Calculated properties

## cubic perovskite PbSnO3 [Pm-3m]
HSEsol results
calculated E_g (direct): 4.071 eV
lab value: PbSnO3 (Fd-3m): band gap = 2.8 eV (powder, UV-vis diffuse reflectance)

## tetragonal Rb2ClBr [P4/mmm], biaxially strained by +3% in the (001) plane, cell otherwise fixed
PBE results
calculated E_g (direct): 4.047 eV

## rhombohedral Zn2AsI [R3m], ε_biax = +2% in the (0001) plane
HSE06@PBE results
calculated E_g (direct): 1.130 eV

## monoclinic HfZrS2Se2 [Cm], uniaxially strained by +1.5% along [001]
GW (G0W0 from PBE) results
calculated E_g (direct): 1.209 eV

## tetragonal NaBiHf2O6 [P4/mmm]
WC results
calculated E_g (direct): 2.548 eV

## tetragonal In2O2BrI [P4mm], lattice fixed to that of Bi2O2BrI
B3LYP results
calculated E_g (direct): 1.411 eV

## CuAu-type InGaAs2
HSE03 results
calculated E_g (direct): 0.554 eV
lab value: Ga0.5In0.5As (alloy, F-43m): band gap = 0.81 eV

## orthorhombic Ca5Ga2As6 [Pbam], at p = 1 GPa
HSE06@PBE results
calculated E_g (direct): 0.741 eV